DFT results

Compound, Symmetry, System, Functional, Result, experiment
tetragonal LuYO3, #140, on the lattice of LaLuO3, PBE0, theoretical smallest direct gap 4.667 eV, -
YScInN3, P3m1, -, GW (G0W0 from PBE), theoretical smallest direct gap 2.922 eV, -
Ba2ZrSnO6, Fm-3m, +1.5% uniaxial strain along [111], HSE06@PBE, theoretical smallest direct gap 5.532 eV, "unstrained BaZr0.5Sn0.5O3 (alloy, Pm-3m): band gap 4.2 eV (UV-vis diffuse reflectance at room temperature)"
rhombohedral Mg3PbS4, #160, -, PBE, theoretical smallest direct gap 1.768 eV, -
tetragonal ordered Hf0.75Ti0.25S2, #115, -, GW (G0W0 from PBE), theoretical smallest direct gap 1.064 eV, -
rhombohedral lanthanum aluminate, -, +2% uniaxial strain along [0001], HSE06+D3(BJ), theoretical smallest direct gap 5.537 eV, "unstrained LaAlO3 (perovskite, R-3c): band gap 5.6 eV"
BaH2, Pnma, -2.4% uniaxial strain along [100], LDA, theoretical smallest direct gap 3.004 eV, -
Ga2AlSb3, Pm, -1% uniaxial strain along [001], HSE06@PBE, theoretical smallest direct gap 0.879 eV, -
CuAu-ordered GaAs0.5Sb0.5, -, -, r²SCAN, theoretical smallest direct gap 0.246 eV, "GaAs0.5Sb0.5 (alloy, F-43m): band gap 0.81 eV"
HfZrO4, Pc, -, HSE06@PBE, theoretical smallest direct gap 6.305 eV, -
3C-SiC, F-43m, -, HSE06, theoretical smallest direct gap 5.699 eV, "smallest direct gap 6.0 eV (3C, 298 K)"
trigonal Al5GaP3As3, #156, -, PBE0@PBE, theoretical smallest direct gap 3.027 eV, -
CdI2-type tin diselenide, -, +0.75% uniaxial strain along [11-20], HSE06, theoretical smallest direct gap 1.315 eV, "unstrained SnSe2 (CdI2 type (C6), P-3m1): smallest direct gap 1.62 eV (direct transition, optical absorption)"
CoAl2O4, Fd-3m, +2.4% biaxial strain in the (001) plane, HSE06, theoretical smallest direct gap 5.171 eV; largest spin moment on one atom 2.511 μB, "CoAl2O4 (Fd-3m): band gap 3.9 eV (powder, nanostructure, diffuse reflectance); unstrained CoAl2O4 (spinel, Fd-3m): ordered moment 2.4 μB (powder, for Co, 1.6 K, zero-field 59Co NMR with measured hyperfine coupling)"
ZnGa2SiO6, I4/m, -, r2SCAN+D3(BJ), theoretical smallest direct gap 1.522 eV, -
trigonal PbGeCO, #156, on the lattice of PbSnCO, optB88-vdW, theoretical smallest direct gap 1.179 eV, -